When a Zn dopant on an In site in indium(III) nitride (sublattice concentration 1/18) is calculated with GGA-PBE, the lattice constant a is 3.566 Å, the lattice constant c is 5.771 Å, the mean distance from the doped site to its 4 nearest neighbours is 2.088 Å and the change in volume per atom is -1.250 %.
We ran GGA-PBE on Sr substituting for La in La2GaAlO6 (R-3) (1 in 6) and found that its lattice constant a is 5.510 Å, its lattice constant c is 13.32 Å, its mean distance from the doped site to its 3 nearest neighbours is 2.545 Å and its change in volume per atom is 0.106 %.
We ran PBE+D3(BJ) on beta-gallium(II) selenide (P6_3/mmc) and found that its lattice constant a is 3.770 Å, its lattice constant c is 15.94 Å, its density is 5.033 g/cm³, its mean distance to the nearest neighbour is 2.460 Å and its mean spacing of the layers is 7.972 Å. In the lab, it shows a = 3.755 Å (β (GaS type), β assignment uncertain) and a density of 5.03 g/cm³ (hexagonal).
We ran GGA-PBE on intermetallic FeCoPt2 (Pmmm) and found that its lattice constant a is 2.678 Å, its lattice constant b is 3.687 Å, its lattice constant c is 5.354 Å, its density is 15.86 g/cm³, its mean distance to the nearest neighbour is 2.640 Å and its shortest distance between two atoms is 2.637 Å.
We ran GGA-PBE on hafnium zirconium nitride (Hf3ZrN4) (Pm-3m) and found that its lattice constant a is 4.558 Å.
We ran GGA-PBE on SrAgSeF (P4/nmm) and found that its lattice constant a is 4.202 Å, its lattice constant c is 9.365 Å, its density is 5.893 g/cm³, its mean distance to the nearest neighbour is 2.657 Å and its shortest distance between two atoms is 2.522 Å. Experiment gives it a = 4.165 Å.
We ran GGA-PBEsol on a Cd dopant on a Tl site in Tl2BiSbTe4 (P-1) (sublattice concentration 1/8) and found that its lattice constant a is 4.452 Å, its lattice constant b is 7.765 Å, its lattice constant c is 7.979 Å, its mean distance from the doped site to its 6 nearest neighbours is 3.158 Å and its change in volume per atom is -1.825 %.
We ran GGA-PBEsol on tetragonal scheelite bismuth orthovanadate and found that its lattice constant a is 5.108 Å, its lattice constant c is 11.57 Å, its density is 7.129 g/cm³, its mean distance to the nearest neighbour is 1.843 Å and its shortest distance between two atoms is 1.727 Å. When BiVO4 (I41/a) is measured, a = 5.147, c = 11.722 Å (tetragonal scheelite type). When BiVO4 (pucherite, Pbcn) is measured, the density is 6.57 g/cm³ (calculated from X-ray cell).
When WMoSSe3 (P3m1) is calculated with PBE+D3(BJ), the lattice constant a is 3.247 Å and the lattice constant c is 12.58 Å.
When lutetium niobium vanadium oxide (Lu2NbVO8) (I-4) is calculated with GGA-PBEsol, the lattice constant a is 5.047 Å and the lattice constant c is 10.83 Å.
When a Br dopant on a Te site in TiPtSe2Te2 (P-3m1) (x_Br = 12.5%) is calculated with rev-vdW-DF2, the lattice constant a is 3.804 Å, the lattice constant c is 11.46 Å, the mean distance from the doped site to its 3 nearest neighbours is 2.710 Å and the change in volume per atom is -0.246 %.
We ran GGA-PBEsol on Cd substituting for In in InGaN2 (R3m) (14.3% Cd) and found that its lattice constant a is 3.339 Å, its lattice constant c is 16.68 Å, its mean distance from the doped site to its 4 nearest neighbours is 2.187 Å and its change in volume per atom is 0.127 %.